formula, space group, system, functional, remark, electron band mass [mₑ], experiment
tetragonal HfO₆Pb₂Ti, No. 107, -, PBEsol, doubtful, 0.86, -
BiSbSe₃, -, two-dimensional (2D) nanosheet, PBE, -, 0.12, -
monoclinic GaO₃Sc, No. 12, applied [001]–[010] shear of +1.12%, PBEsol, -, 0.43, -
trigonal C₄PbSi₃, No. 156, -, PBEsol, -, 0.34, -
rhombohedral SSb₂SeTe, No. 160, "under biaxial strain of +1.5% in the (0001) plane, other dimensions fixed", GLLB-SC, -, 0.36, -
trigonal MgO₄Zn₃, No. 156, +1.5% (0001) biaxial strain, PBE, -, 0.20, -
KScZr2O6, Pmm2, at 6 GPa, PBEsol, -, 0.72, -
GaZnInO4, R3m, at 7.5 GPa, PBEsol, -, 0.21, GaZnInO4 (R-3m) at ambient pressure: electron mass = 0.2 m_e (Seebeck coefficient against carrier density)
monoclinic AsGa₂In₄P₅, No. 6, -, PBE, -, 0.04, -
orthorhombic N₂STi₂, No. 36, -, PBE, -, 0.97, -
monoclinic Cd₄MgTe₆Zn, No. 8, -, PBE, -, 0.08, -
beta-N₄Si₃, -, 15 GPa, rSCAN, -, 0.49, "N4Si3 (amorphous): electron mass = 0.5 m_e (film, approximate value)"
monoclinic GaIn₄P₅, No. 8, -, LDA, -, 0.06, -
orthorhombic AlAsInP, No. 25, -, PBEsol, -, 0.09, -
LaNbO4, P-4m2, on the lattice of YNbO4, PBE, -, 0.81, -
tetragonal Ba₂HfO₆Zr, No. 123, -, PBEsol, -, 0.50, -